Superconducting temperature: theory against experiment

TlBi2 (P6/mmm)
- calculated, isotropic Eliashberg theory in PBEsol: 4.5 K
- calculated, PBEsol + SOC, by Allen and Dynes formula: 5.7 K
- calculated, anisotropic Eliashberg theory in PBEsol: 4.7 K
- experiment: 6.2 K (by resistivity, magnetisation and heat capacity, on a polycrystal)
- experiment: 6.4 K

CaBi2 (Cmcm)
- calculated, PBEsol + SOC, by Allen and Dynes formula: 0.9 K
- calculated, PBEsol + SOC: 0.77 K
- calculated, PBEsol + SOC, by McMillan's formula: 0.88 K
- experiment: 2 K (from the heat capacity, on a single crystal)
- experiment: 1.95 K

B20 AuBe
- calculated, isotropic Eliashberg theory in PBEsol: 3.2 K
- calculated, anisotropic Eliashberg theory in PBEsol: 3.5 K
- experiment: 3.2 K (by electrical resistivity, on a polycrystal)

SrPt4Ge12 (Im-3)
- calculated, PBEsol + SOC, by McMillan's formula: 5.3 K
- calculated, r2SCAN: 8 K
- calculated, PBEsol + SOC, by Allen and Dynes formula: 5.5 K
- experiment: 5.1 K (filled skutterudite)

TaGe2 (P6222)
- calculated, anisotropic Eliashberg theory in PBEsol: 1.8 K
- calculated, r2SCAN, by Allen and Dynes formula: 3.3 K
- calculated, r2SCAN: 3 K
- experiment: 1.93 K (C40, bulk specimen)

LaIrP (I41md)
- calculated, r2SCAN: 5.4 K
- calculated, isotropic Eliashberg theory in PBEsol: 5.8 K
- calculated, r2SCAN, by McMillan's formula: 5.8 K
- experiment: 5.3 K

PdTl2 (I4/mcm)
- calculated, anisotropic Eliashberg theory in PBEsol: 0.9 K
- calculated, isotropic Eliashberg theory in PBEsol: 0.8 K
- experiment: 1.32 K (C16)

C15 LaIr2
- calculated, PBEsol + SOC, by McMillan's formula: 0.68 K
- calculated, anisotropic Eliashberg theory in PBEsol: 0 K
- calculated, r2SCAN: 0 K
- experiment: 0.48 K
- experiment: 0.5 K (Laves)